First-principles data

Within HSE06, a neutral germanium interstitial in ordered Ge$_{0.875}$Si$_{0.125}$ [Pm] (periodic cell with 64 atoms) (remark: doubtful: the moment doesn't fit the electron count, so bands are partly filled on this k-mesh) is found to have a computed widest DOS gap near the Fermi level E$_F$ of 0.316 eV, a computed HOMO-LUMO gap of 0.000 eV, a total spin magnetic moment of the cell of 0.752 μB and a max. atomic spin moment m$_s$ of 0.151 μB.

Within HSE12s, 6H-SiC [P63mc] is found to have a computed widest DOS gap near the Fermi level E$_F$ of 2.955 eV and a computed HOMO-LUMO gap of 2.955 eV. Experiment gives it a band gap of 3.0 eV (6H, UV-Vis-NIR transmission).